Calculations on rock-salt BaSe (Fm-3m) with PW91 yield a theoretical largest eigenvalue gap in the neighborhood of the Fermi level of 1.937 eV and a theoretical energy gap between occupied and unoccupied states of 1.937 eV. In experiments on it, the band gap is 3.42 eV (NaCl type, single crystal, 2 K, indirect, X conduction band to Gamma valence band).

Calculations on a S-for-N substitution (site 6 of 6) in trigonal AlIn5N6 (P3m1) (1 of 18 replaced) with r2SCAN yield a theoretical largest eigenvalue gap in the neighborhood of the Fermi level of 0.398 eV and a theoretical energy gap between occupied and unoccupied states of 0.000 eV.

With HSE06@PBE, we obtain for Al substituting for Ga in GaN (Cmc21) (under +1.2% of biaxial strain in the (11-20) plane, 1 in 16) a theoretical largest eigenvalue gap in the neighborhood of the Fermi level of 3.286 eV and a theoretical energy gap between occupied and unoccupied states of 3.286 eV. Experiment gives undoped GaN (wurtzite, P63mc) a band gap of 3.4 eV (optical).

Calculations on Cd2SSe (P3m1) with PBE+D3(BJ) yield a theoretical largest eigenvalue gap in the neighborhood of the Fermi level of 0.719 eV and a theoretical energy gap between occupied and unoccupied states of 0.719 eV.

With HSE06@PBE, we obtain for trigonal ordered ZnS0.5Se0.5 (P3m1) a theoretical largest eigenvalue gap in the neighborhood of the Fermi level of 2.349 eV and a theoretical energy gap between occupied and unoccupied states of 2.349 eV.

With LDA, we obtain for monoclinic Zn3Cd4BeTe8 (Pm) a theoretical largest eigenvalue gap in the neighborhood of the Fermi level of 0.937 eV and a theoretical energy gap between occupied and unoccupied states of 0.937 eV.

Calculations on a Zn-for-B substitution in c-BN (Zn doping level: 12.5%) with B3LYP yield a theoretical largest eigenvalue gap in the neighborhood of the Fermi level of 4.831 eV and a theoretical energy gap between occupied and unoccupied states of 0.000 eV. In the lab, undoped BN (zincblende, F-43m) shows a band gap of 6.4 eV (300 K, indirect).

With r2SCAN, we obtain for tetragonal ordered Mo0.5W0.5O3 (P4mm) a theoretical largest eigenvalue gap in the neighborhood of the Fermi level of 0.401 eV and a theoretical energy gap between occupied and unoccupied states of 0.401 eV.

Calculations on rhombohedral ordered SnS1.75Se0.25 (R3m) with PBE yield a theoretical largest eigenvalue gap in the neighborhood of the Fermi level of 0.978 eV and a theoretical energy gap between occupied and unoccupied states of 0.978 eV.

With r2SCAN, we obtain for monoclinic HgP4 (P2_1/c) a theoretical largest eigenvalue gap in the neighborhood of the Fermi level of 0.834 eV and a theoretical energy gap between occupied and unoccupied states of 0.834 eV.

With HSE06@PBE, we obtain for CaRh2O4 (Fd-3m) a theoretical largest eigenvalue gap in the neighborhood of the Fermi level of 2.891 eV and a theoretical energy gap between occupied and unoccupied states of 2.891 eV.

Calculations on a Zn-for-Al substitution (next to 1 As and 3 Sb) in rhombohedral ordered AlAs0.5Sb0.5 (R3m) (biaxial ε_∥ = +1.5% in (0001) ({111} in cubic indices), 1/14 substitution) with vdW-DF-cx yield a theoretical largest eigenvalue gap in the neighborhood of the Fermi level of 0.331 eV and a theoretical energy gap between occupied and unoccupied states of 0.000 eV.

Calculations on orthorhombic ordered NaMgSb0.5As0.5 (Pmma) with r2SCAN yield a theoretical largest eigenvalue gap in the neighborhood of the Fermi level of 1.609 eV and a theoretical energy gap between occupied and unoccupied states of 1.609 eV.

With PBE, we obtain for a F-for-O substitution (4-fold site) in hexagonal GaInO3 (P6_3/mmc) (F doping level: 5.56%) a theoretical largest eigenvalue gap in the neighborhood of the Fermi level of 1.307 eV and a theoretical energy gap between occupied and unoccupied states of 0.000 eV. Measurements on undoped GaInO3 (β-Ga2O3 type, C2/m) find a band gap of 3.3 eV (approximate).

Calculations on neutral antisite Se on the Cd sublattice (next to 1 Se and 3 Te) in trigonal ordered CdSe0.5Te0.5 (P3m1) (36-atom simulation cell) with PBE yield a theoretical largest eigenvalue gap in the neighborhood of the Fermi level of 0.258 eV and a theoretical energy gap between occupied and unoccupied states of 0.258 eV.

With PBEsol, we obtain for a neutral Al vacancy in tetragonal ordered AgGa0.5Al0.5Se2 (I-4) (32-atom simulation cell) a theoretical largest eigenvalue gap in the neighborhood of the Fermi level of 0.753 eV and a theoretical energy gap between occupied and unoccupied states of 0.000 eV.

With HSE06, we obtain for neutral antisite Sc on the In sublattice in monoclinic In2Sc2YN5 (C2/m) (30-atom simulation cell) a theoretical largest eigenvalue gap in the neighborhood of the Fermi level of 2.478 eV and a theoretical energy gap between occupied and unoccupied states of 2.478 eV.

With HSE06@PBE, we obtain for an In-for-Mg substitution in rhombohedral MgCaS2 (R-3m) (1 of 7 replaced) a theoretical largest eigenvalue gap in the neighborhood of the Fermi level of 2.380 eV, a theoretical energy gap between occupied and unoccupied states of 0.730 eV, a net spin magnetisation per cell of 1 μ_B and a maximum site-projected spin moment of 0.238 μ_B.

With HSE06@PBE, we obtain for neutral antisite Cd on the Zn sublattice (site 1 of 2) in monoclinic ordered Mg0.4Cd0.2Zn0.4O (Cm) (30-atom simulation cell) a theoretical largest eigenvalue gap in the neighborhood of the Fermi level of 2.162 eV and a theoretical energy gap between occupied and unoccupied states of 2.162 eV.

With B3LYP, we obtain for a neutral As-on-Sb antisite in Al4PAs2Sb (P-42m) (64-atom cell) a theoretical largest eigenvalue gap in the neighborhood of the Fermi level of 2.048 eV and a theoretical energy gap between occupied and unoccupied states of 2.048 eV.

With HSE03, we obtain for a Ga-for-Al substitution in tetragonal AlIn2As3 (I-4m2) (1 of 5 replaced) a theoretical largest eigenvalue gap in the neighborhood of the Fermi level of 0.648 eV and a theoretical energy gap between occupied and unoccupied states of 0.648 eV.

Calculations on tetragonal AlLiO2 (P4_12_12) with HSE06 yield a theoretical largest eigenvalue gap in the neighborhood of the Fermi level of 6.314 eV and a theoretical energy gap between occupied and unoccupied states of 6.314 eV.

Calculations on trigonal ordered W0.5Mo0.5SSe (P3m1) with HSE06@PBE yield a theoretical largest eigenvalue gap in the neighborhood of the Fermi level of 0.713 eV and a theoretical energy gap between occupied and unoccupied states of 0.713 eV. Experimentally, W0.5Mo0.5SSe (alloy, P63/mmc) has an optical gap of 1.74 eV (nanostructure, UV-Vis absorbance).

With HSE06, we obtain for a Bi-for-Si substitution in 3C-SiC (F-43m) (1 of 16 replaced) a theoretical largest eigenvalue gap in the neighborhood of the Fermi level of 2.198 eV and a theoretical energy gap between occupied and unoccupied states of 0.000 eV. Experimentally, undoped SiC (3C, F-43m) has a band gap of 2.36 eV (298 K).

With PBEsol, we obtain for S substituting for Cl in Mg2PCl (P-6m2) (1 in 8) a theoretical largest eigenvalue gap in the neighborhood of the Fermi level of 1.280 eV and a theoretical energy gap between occupied and unoccupied states of 0.000 eV.

Calculations on monoclinic Si2CO6 (C2) with HSE06@PBE yield a theoretical largest eigenvalue gap in the neighborhood of the Fermi level of 8.130 eV and a theoretical energy gap between occupied and unoccupied states of 8.130 eV.

With HSE06+D3(BJ)-ATM, we obtain for a neutral O vacancy (site 5 of 8) in monoclinic VTaAl2O8 (Cm) (36-atom simulation cell) (remark: doubtful) a theoretical largest eigenvalue gap in the neighborhood of the Fermi level of 2.252 eV.

Calculations on a neutral O interstitial in RuAl2 (Fddd) (24-atom cell) with PBEsol yield a theoretical largest eigenvalue gap in the neighborhood of the Fermi level of 0.366 eV and a theoretical energy gap between occupied and unoccupied states of 0.366 eV. Experiment gives undoped RuAl2 (Fddd) a band gap of 0.3 eV (polycrystal, 95% dense, Arrhenius fit of resistivity above 500 K).

With PBEsol, we obtain for trigonal Be3Cd3S5Se (P3m1) a theoretical largest eigenvalue gap in the neighborhood of the Fermi level of 1.614 eV and a theoretical energy gap between occupied and unoccupied states of 1.614 eV.

With HSE06@PBE, we obtain for triclinic SnGe4Si7 (P1) a theoretical largest eigenvalue gap in the neighborhood of the Fermi level of 0.780 eV and a theoretical energy gap between occupied and unoccupied states of 0.780 eV.

With PBE, we obtain for neutral antisite Zn on the Mg sublattice (site 2 of 3) in tetragonal ordered Mg0.75Cd0.125Zn0.125O (P4/mmm) (32-atom simulation cell) a theoretical largest eigenvalue gap in the neighborhood of the Fermi level of 1.154 eV and a theoretical energy gap between occupied and unoccupied states of 1.154 eV.

Calculations on SnPt2S3Se3 (P3m1) with B3LYP yield a theoretical largest eigenvalue gap in the neighborhood of the Fermi level of 1.446 eV and a theoretical energy gap between occupied and unoccupied states of 1.446 eV.